Q: What does HSE06 hybrid DFT give for orthorhombic ZrRuSi [Pnma] (ε_[001] = -1.2%, uniaxial)?
A: The calculated band gap is 0.00 eV.
Experiment gives unstrained ZrRuSi (Fe2P type, P-62m) a band gap of 0 eV (a metal, no gap).

Q: What does r2SCAN meta-GGA give for cubic MnCo [Pm3̄m] (ε_[001] = +3%, uniaxial)?
A: The magnetic moment is 2.02 μB per atom.

Task: estimate the vdW-DF2 result for tetragonal Ti₃Cr₂C₂N₃ [I4mm].
Answer: density of states within about 0.2 eV of the Fermi level 0.406 states/eV per atom, spin polarisation near the Fermi level 11.19 % and largest spin moment on one atom 2.561 μB

Task: estimate the HSE12s result for LaCrCl2F4 [I4/mmm] (+1% biaxial strain in the (001) plane).
Answer: magnetic moment 0.38 μB per atom

Task: estimate the HSE06 hybrid DFT result for monoclinic Mn₃AsCl₂Br [Pm] (-1% (010) biaxial strain).
Answer: magnetic moment 2.14 μB per atom

Q: What does PBEsol+DMFT give for orthorhombic Mn₂CuAl₅ [Amm2]?
A: The largest lasting moment of a d shell in the paramagnet is 2.257 μB and the largest instantaneous moment of a d shell is 2.719 μB.

Task: estimate the HSE06+D3 result for n-butane (C₄H₁₀) (-3.6% equibiaxial strain in (001), other strain components zero) (remark: doubtful: two programs disagree under rVV10).
Answer: hole mass (harmonic mean over directions) 3.090 m_e

Task: estimate the DFT (PBEsol) result for hexagonal RbScS₂ [P6₃/mmc].
Answer: hole mass (harmonic mean over directions) 0.564 m_e

Q: What does GFN1-xTB (tight binding) give for tetragonal TiPt₇ [I4/mmm] (+1% equibiaxial strain in (001), other strain components zero)?
A: The energy relative to the unstrained cell is 4.331 meV/atom and the mean in-plane stress, positive in tension is 3.642 GPa.

Task: estimate the r2SCAN meta-GGA result for tetragonal KAlSe₂ [I4/mcm] (-2.4% (001) biaxial strain).
Answer: volume 25.1 Å³ per atom

Task: estimate the r2SCAN meta-GGA result for rhombohedral In₂Ga₃As₃Sb₂ [R3m].
Answer: formation energy -0.29 eV per atom

Task: estimate the MACE-MPA-0 (machine-learned potential) result for tetragonal Sc₃Ni₂Ag [P4/mmm].
Answer: volume 17.4 Å³ per atom

Q: What does rev-vdW-DF2 give for ReVS4 [R3m]?
A: The lattice constant a is 3.187 Å, the lattice constant c is 34.06 Å, the density is 6.076 g/cm³ and the mean distance to the nearest neighbour is 2.373 Å.

Q: What does DFT (PBEsol) give for trigonal Ba₃Nb₂TiO₉ [P3̄m1] (20 GPa)?
A: The volume is 12.0 Å³ per atom.

Q: What does r2SCAN meta-GGA give for Ta2CoAl4 [Cm] (remark: doubtful: the result may have an error that comes from the set-up or the analysis)?
A: The mean distance from the Ta site to its first shell of neighbours is 2.895 Å.

Task: estimate the DFT (PBEsol) result for orthorhombic AgZn₅ [Cmmm] (remark: without LO-TO splitting).
Answer: highest zone-center phonon 187 cm⁻¹

Q: What does HSE06 hybrid DFT give for Ti [P6/mmm] (-0.5% uniaxial strain along [0001]) (remark: doubtful: the average over energy may be far from the value at the Fermi level itself, and can even change the other way)?
A: The density of states within about 0.2 eV of the Fermi level is 0.462 states/eV per atom.

Q: What does r2SCAN meta-GGA give for trigonal InSiO₃ [P3̄1m] (ε_[11̄00] = -1%, uniaxial)?
A: The hole mass (harmonic mean over directions) is 1.016 m_e, the energy relative to the unstrained cell is 0.932 meV/atom and the uniaxial stress, positive in tension is -2.021 GPa.

Q: What does vdW-DF3-opt1 give for tetragonal MoB (10 GPa)?
A: The density of states within about 0.2 eV of the Fermi level is 0.316 states/eV per atom.

Task: estimate the r2SCAN+D3(BJ) result for C14H8CuN6O2 [P-1] (at 3 GPa).
Answer: lattice constant a 4.015 Å, lattice constant b 6.501 Å, lattice constant c 10.98 Å, density 2.129 g/cm³ and mean distance to the nearest neighbour 1.192 Å
Experimentally, C14H8CuN6O2 (P-1) has a = 4.172, b = 6.963, c = 11.361 Å (single crystal, 100 K, single-crystal X-ray diffraction, on the paper's own axes).

Task: estimate the HSE06+D3(BJ) result for trigonal TiMo₃S₆Te₂ [P3m1] (+1.6% equibiaxial strain in (0001), other strain components zero).
Answer: calculated band gap 0.00 eV

Q: What does HSE06 hybrid DFT give for orthorhombic Al₂B₃As₃Sb₂ [Imm2] (ε = +3% along [010], all other strain components zero)?
A: The calculated band gap is 0.00 eV.

Q: What does PBEsol+DMFT give for Sr2MnNbO6 [I4/m]?
A: The largest lasting moment of a d shell in the paramagnet is 3.862 μB and the largest instantaneous moment of a d shell is 3.947 μB.

Task: estimate the r2SCAN meta-GGA result for cubic TiIn₇ [Fm3̄m].
Answer: bulk modulus 58 GPa